{"compound": "Sc4AlGaN6", "space_group": "C2/m", "method": "r2SCAN meta-GGA", "average volume per atom [A^3/atom]": 11}
{"compound": "Fe₂Se₃O₉", "space_group": "P6₃/m", "method": "CHGNet 0.3.0 (machine-learned potential)", "remark": "not the ground state", "average volume per atom [A^3/atom]": 15, "experimental value": "volume = 14.04 Å³/atom (293 K, diffraction)"}
{"compound": "pyrochlore Lu₂Mn₂O₇", "method": "r2SCAN+rVV10", "theoretical E_g [eV]": 1.9}
{"compound": "ordered Hf₀.₂₅Ti₀.₇₅Si", "space_group": "Pmmm", "system": "+1.5% biaxial strain in the (010) plane", "method": "DFT (PBE)", "theoretical E_g [eV]": 0.0}
{"compound": "Ni4GeSi3", "space_group": "Pm", "method": "r2SCAN meta-GGA", "DOS near E_F (about ±0.2 eV) [states/eV per atom]": 0.248}
{"compound": "zirconium(IV) nitride", "space_group": "I-43d", "method": "DFT (PBE)", "remark": "doubtful: it includes the strain energy of another functional's geometry", "enthalpy of formation [eV/atom]": -1.4}
{"compound": "alpha-quartz SiO2", "space_group": "P3221", "system": "+2% biaxial strain in the (0001) plane, other dimensions held", "method": "PET-OMAD-S+D3(BJ) (machine-learned potential)", "total energy per atom referenced to zero strain [meV/atom]": 2.532, "⟨σ_∥⟩ (tension positive) [GPa]": 1.608}
{"compound": "Pb₃Zr₂TiO₉", "space_group": "Pm", "method": "DFT (PBE)", "hole eff. mass (directional harmonic avg.) [m0]": 0.587}
{"compound": "6H-BTO", "system": "+2% uniaxial strain along [1-100], other dimensions held", "method": "r2SCAN meta-GGA", "total energy per atom referenced to zero strain [meV/atom]": 4.409, "uniaxial stress (tension positive) [GPa]": 5.217}
{"compound": "defect chalcopyrite zinc thiogallate", "method": "GLLB-SC", "conduction-band effective mass [m0]": 0.25}
{"compound": "Nb₃RuCN₂", "space_group": "I4mm", "system": "at 4 GPa", "method": "r2SCAN meta-GGA", "average volume per atom [A^3/atom]": 12}
{"compound": "TiCoNiSi₆", "space_group": "P3m1", "method": "PET-OMat-S (machine-learned potential)", "enthalpy of formation [eV/atom]": -0.4}
{"compound": "Sn₃S₂Se", "space_group": "P-3m1", "method": "DFT (PBE)", "average volume per atom [A^3/atom]": 26}
{"compound": "sphalerite zinc(II) selenide", "system": "+3.6% biaxial strain in the (001) plane, other dimensions held", "method": "rev-vdW-DF2", "conduction-band effective mass [m0]": 0.07, "experimental value": "unstrained ZnSe (F-43m): electron mass = 0.14 m_e (298 K)"}
{"compound": "CoPdCu", "space_group": "P3m1", "method": "MACE-MPA-0 (machine-learned potential)", "lowest zone-center optical phonon frequency (negative if imaginary) [cm-1]": 91.84}
{"compound": "hcp ruthenium metal", "space_group": "P6₃/mmc", "system": "-3.6% biaxial strain in the (11-20) plane, other dimensions held", "method": "EAM (force field)", "total energy per atom referenced to zero strain [meV/atom]": 302.9, "⟨σ_∥⟩ (tension positive) [GPa]": -112.8}
{"compound": "ordered AlAs₀.₂₅P₀.₇₅", "space_group": "P-43m", "method": "DFT (PBE)", "conduction-band effective mass [m0]": 0.31}
{"compound": "Er₃Co₁₃C₂", "space_group": "P6/mmm", "method": "DFT (PBE)", "enthalpy of formation [eV/atom]": -0.2}
{"compound": "ordered SnS₀.₂₅Se₀.₇₅", "space_group": "Pm", "system": "+1% uniaxial strain along [001]", "method": "rev-vdW-DF2", "theoretical E_g [eV]": 0.6, "experimental value": "unstrained SnS0.25Se0.75 (alloy, Pnma): band gap = 0.99 eV (77 K)"}
{"compound": "TiSi2C3", "space_group": "I-4m2", "system": "+2% biaxial strain in the (001) plane", "method": "HSEsol", "theoretical minimum direct band gap [eV]": 1.661}
{"compound": "mercury(II) oxide", "space_group": "P6₃mc", "method": "PET-OMAD-S (machine-learned potential)", "remark": "doubtful: it relaxed to a cell whose proportions differ from the given one's by over 8%", "lowest zone-center optical phonon frequency (negative if imaginary) [cm-1]": 44.80}
{"compound": "CdGeSi₂O₇", "space_group": "C2", "method": "MACE-MPA-0 (machine-learned potential)", "Hill-averaged shear modulus G_H [GPa]": 55.82, "VRH Young's modulus [GPa]": 149.8}
{"compound": "Cd₅ZnSSe₅", "space_group": "Pm", "system": "+3.6% uniaxial strain along [010]", "method": "HSE06@PBE", "theoretical E_g [eV]": 1.3}
{"compound": "ZrSnHf₂Si₄O₁₆", "space_group": "Immm", "method": "RPBE", "hole eff. mass (directional harmonic avg.) [m0]": 1.642}